DFT-PBEsol predicts that a neutral vacant Ce site (Va_Ce) in tetragonal Ce2MgSi2 [P4/mbm] (30-atom host supercell) has an average outward relaxation of the first-neighbor shell around the defect of -0.020 Å and a maximum host-atom displacement of 0.089 Å.

DFT-HSE06 predicts that the (100) facet of tetragonal Hf4Se [I-42d] (d_slab = 16.5 Å) has an electron work function of 3.11 eV.

DFT-r2SCAN predicts that In substituting for Ge in YTaGe [P4/nmm] (1 in 8) has a DOS near E_F (about ±0.4 eV) of 0.697 states/eV per atom.

rev-vdW-DF2 gives monoclinic Br5Ge2ISr [Cm] a ΔH_f of -1.28 eV/atom.

DFT-r2SCAN predicts that Se substituting for P (site 2 of 2) in MgP2 [Pna21] (1 in 16) has a computed largest spacing between adjacent energy levels near the Fermi level of 0.766 eV and a computed E_LUMO − E_HOMO of 0.000 eV.

r2SCAN+rVV10 gives Mn substituting for Bi (site 2 of 2) in Ba8Bi5Te [I-4] (1 in 10) a DOS near E_F (about ±0.4 eV) of 0.218 states/eV per atom, a spin polarization P close to the Fermi level of -25.87 %, a net spin magnetic moment per cell of 5.964 Bohr magnetons and a largest on-site spin moment of 5.225 Bohr magnetons.

DFT-r2SCAN predicts that rhombohedral Hf2N4NbZr [R-3m] has a ΔH_f of -1.72 eV/atom.

PET-OMat-S (machine-learned potential) gives tetragonal CuPd8 [I4/mmm] a bulk modulus B of 158 GPa.

DFT-HSE06 gives the (001) facet of monoclinic AuSbSn3 [P21/c] (d_slab = 11.9 Å) (remark: doubtful) a DOS near E_F (about ±0.2 eV) of 0.426 states/eV per atom.

DFT-PBEsol gives the (100) facet of tetragonal Ag2Br2Cl3Cs3 [I4/mmm] (d_slab = 7.7 Å) a surface energy γ of 0.16 J m⁻².

HISS+SOC gives the (110) facet of cubic CuMgNiY [F-43m] (d_slab = 11.4 Å) a computed bandgap of 0.00 eV.

DFT (LDA) gives a sheet of Bi2Sb2STe5 [Cm] (1 layer) a VBM depth below vacuum of 5.23 eV.

DFT-r2SCAN predicts that orthorhombic AsCs2Cu [Cmcm] has a direction-averaged hole mass m_h (harmonic mean) of 1.110 m_0, an isotropic shear modulus μ (Hill approximation) of 5.94 GPa, a Hill-averaged Young's modulus of 16.09 GPa, a Poisson's ratio (Voigt–Reuss–Hill average) of 0.354, a longitudinal wave speed c_L in a polycrystal of 2.344 km s⁻¹ and a S-wave velocity of the polycrystalline material of 1.114 km s⁻¹.

DFT-HSE06 gives the (100) facet of marcasite-type ruthenium dinitride (d_slab = 8.1 Å) (remark: doubtful: it includes the strain energy of another functional's geometry) a surface energy γ of 2.63 J m⁻².

DFT-PBEsol predicts that Zr substituting for Nb (site 3 of 3) in Ta7Nb5 [Cmmm] (1 in 10) has a substitution energy E_sub of 0.39 eV.

DFT-r2SCAN gives C substituting for N (site 1 of 7) in Zr2Ti2Cr3N7 [R3m] (4.76% C) a DOS near E_F (about ±0.4 eV) of 0.243 states/eV per atom, a spin polarization P close to the Fermi level of -29.36 %, a net spin magnetic moment per cell of 21.87 Bohr magnetons and a largest on-site spin moment of 2.535 Bohr magnetons.

DFT (LDA) gives a (101) thin film of AgCu3Pd2 (roughly 8 Å in thickness, a {310} face of the cubic parent, outermost copper substituted with lithium) a DOS near E_F (about ±0.2 eV) of 0.331 states/eV per atom.

HSE06@PBE gives a two-dimensional crystal of rhombohedral indium monoselenide (1-layer) an electron affinity χ of 4.09 eV. In experiments on InSe (layered, R3m), the electron affinity is 4.45 eV (few layers).

DFT-HSE06 predicts that the (11-20) facet of rhombohedral Cd5S4Se [R-3m] (d_slab = 3.8 Å) (remark: doubtful: it includes the strain energy of another functional's geometry) has a surface energy γ of 0.40 J m⁻².

EAM (force field) gives orthorhombic Al6Co5Fe [Cmmm] a volume of 13.1 Å³ per atom.

HISS predicts that a (110) film of Mg2Cr2O7 (about 15 Å thick (on the ordered crystal's own axes)) (remark: doubtful) has a VBM depth below vacuum of 6.03 eV.

DFT-PBEsol gives a neutral vacant C site (Va_C) (site 4 of 5) in monoclinic C5GeSi6 [Pm] (24-atom host supercell) a DOS near E_F (about ±0.4 eV) of 0.124 states/eV per atom.

DFT-r2SCAN predicts that a neutral K interstitial in K2MgCoH6 [P-3] (30-atom cell) has a DOS near E_F (about ±0.4 eV) of 0.123 states/eV per atom, a spin polarization P close to the Fermi level of 99.12 %, a net spin magnetic moment per cell of 4 Bohr magnetons and a largest on-site spin moment of 0.947 Bohr magnetons.

optB88-vdW gives the (11-20) facet of rhombohedral strontium hexafluorogermanate (SrGeF6) [R-3m] (d_slab = 7.1 Å) an electron affinity χ of 4.12 eV.

HSE12s predicts that the (110) facet of tetragonal PdTi5 [P4/mmm] (d_slab = 6.1 Å) has an electron work function of 3.97 eV.

WC predicts that the (100) facet of monoclinic Pb4STe3 [C2/m] (d_slab = 21.8 Å) (remark: doubtful: it includes the strain energy of another functional's geometry) has a surface energy γ of 0.47 J m⁻².

DFT-HSE06 predicts that a neutral P-on-N antisite (next to 3 Al and 1 Ga) in GaAl6N3P4 [R3m] (42-atom cell) has a computed largest spacing between adjacent energy levels near the Fermi level of 0.423 eV and a computed E_LUMO − E_HOMO of 0.423 eV.

DFT-PBEsol gives the (10-10) facet of hexagonal Fe6Ge2Si [P-62m] (d_slab = 16.7 Å) a surface energy γ of 2.08 J m⁻².

r2SCAN+SOC predicts that Zr replacing Ta (Zr_Ta) (site 2 of 2) in monoclinic Nb3P4Ta [Cm] (sublattice concentration 1/4) (remark: doubtful: it includes the strain energy of another functional's geometry) has a substitution energy E_sub of -0.38 eV.

PBEsol+DMFT predicts that a neutral vacant Mn site (Va_Mn) in tetragonal MnPPt5 [P4/mmm] (28-atom host supercell) has a max. long-lived d moment (PM state) of 4.173 Bohr magnetons and a largest instantaneous d-electron local moment of 4.247 Bohr magnetons.

DFT-PBEsol gives triclinic Au4PdSn [P-1] a DOS near E_F (about ±0.4 eV) of 0.340 states/eV per atom.

PET-MAD-S 1.6 (machine-learned potential) predicts that monoclinic F8SiSr2 [C2/m] has a bulk modulus B of 66 GPa.